DFT-PBEsol run on K1 O3 Ta1 (Pm-3m, No. 221), substitutional Mo on the Ta site, 1 out of 8 finished: computed widest band gap in the vicinity of the Fermi level = 1.466 eV, computed gap between the highest occupied and lowest unoccupied levels = 0.000 eV; vs experiment: undoped K1 O3 Ta1 (perovskite, Pm-3m): band gap 3.5 eV
DFT-r2SCAN run on Cd4STe3 (Pmm2), Bi substituting for Te (site 2 of 2), 1 in 12 finished: computed widest band gap in the vicinity of the Fermi level = 0.598 eV, computed gap between the highest occupied and lowest unoccupied levels = 0.000 eV
HISS run on CdBi2PbO6 (R3), S substituting for O (site 1 of 2), 1 in 24 finished: computed widest band gap in the vicinity of the Fermi level = 3.133 eV, computed gap between the highest occupied and lowest unoccupied levels = 3.133 eV
DFT-PBEsol run on Br6 Cd1 Cs1 Sc1 (P312, No. 149), substitutional S on the Br site, 1 out of 18 finished: computed widest band gap in the vicinity of the Fermi level = 1.780 eV, computed gap between the highest occupied and lowest unoccupied levels = 0.706 eV
OFR2 run on r-BN (R3m), neutral H interstitial, 50-atom cell finished: computed widest band gap in the vicinity of the Fermi level = 3.211 eV, computed gap between the highest occupied and lowest unoccupied levels = 0.214 eV; vs experiment: undoped BN (3-layer polytype, R3m): optical gap 5.95 eV (8 K, micro-photoluminescence)
CAM-B3LYP+SOC run on Ag1 In1 S4 Zn2 (I-42m, No. 121), substitutional Se on the S site, 1 out of 16 finished: computed widest band gap in the vicinity of the Fermi level = 4.742 eV, computed gap between the highest occupied and lowest unoccupied levels = 4.742 eV; vs experiment: undoped Ag0.5In0.5ZnS2 (alloy): optical gap 1.95 eV (solid solution of ZnS and AgInS2)
DFT-PBEsol run on Be3 Hg1 Te6 Zn2 (P3m1, No. 156), substitutional P on the Te site (next to 3 Be and 1 Zn), 1 out of 18 finished: computed widest band gap in the vicinity of the Fermi level = 0.746 eV, computed gap between the highest occupied and lowest unoccupied levels = 0.000 eV
DFT-HSE06 run on Ba3 Fe2 Mg1 O9 (P-3m1, No. 164), substitutional Mn on the Fe site, 1 out of 6 finished: computed widest band gap in the vicinity of the Fermi level = 0.746 eV, computed gap between the highest occupied and lowest unoccupied levels = 0.310 eV, net magnetic moment of the simulation cell (spin only) = 1 Bohr magnetons, largest local spin magnetic moment μ_spin = 2.861 Bohr magnetons
N12 run on Bi1 I6 In2 Na1 (R3, No. 146) finished: computed widest band gap in the vicinity of the Fermi level = 1.980 eV, computed gap between the highest occupied and lowest unoccupied levels = 1.980 eV
DFT-HSE06 run on W3MoS2Te6 (Pmm2), neutral S-on-Mo antisite, 48-atom cell finished: computed widest band gap in the vicinity of the Fermi level = 0.327 eV, computed gap between the highest occupied and lowest unoccupied levels = 0.327 eV
HSE06+D3(BJ) run on ThOI2 (R3m), La substituting for Th, 1 in 7 (remark: doubtful: the k-mesh, or the interpolation on it, may be too coarse) finished: computed widest band gap in the vicinity of the Fermi level = 2.369 eV
DFT-r2SCAN run on Ga6 In2 S1 Se7, 2D slab finished: computed widest band gap in the vicinity of the Fermi level = 2.187 eV, computed gap between the highest occupied and lowest unoccupied levels = 2.187 eV
DD-r2SCANH run on C3 N6 Y2 (C2/m, No. 12), substitutional Er on the Y site, 25% Er substitution (remark: doubtful) finished: computed widest band gap in the vicinity of the Fermi level = 4.332 eV
GW (G0W0@r2SCAN) run on monoclinic LaTaO4 (P21/c, No. 14) finished: computed widest band gap in the vicinity of the Fermi level = 5.174 eV, computed gap between the highest occupied and lowest unoccupied levels = 5.174 eV
DFT-HSE06 run on Cu2ZnSnS4 (I-4), Y substituting for Sn, 1 in 4 finished: computed widest band gap in the vicinity of the Fermi level = 1.428 eV, computed gap between the highest occupied and lowest unoccupied levels = 0.000 eV
AM05 run on corundum-type In2O3 (R-3c, No. 167), substitutional Cu on the In site, 1 out of 12 finished: computed widest band gap in the vicinity of the Fermi level = 0.471 eV, computed gap between the highest occupied and lowest unoccupied levels = 0.471 eV; vs experiment: undoped In2O3 (rhombohedral (corundum-type), from the matched diffraction card and hexagonal indexing, R-3c): optical gap 3.08 eV (powder, UV-visible absorption)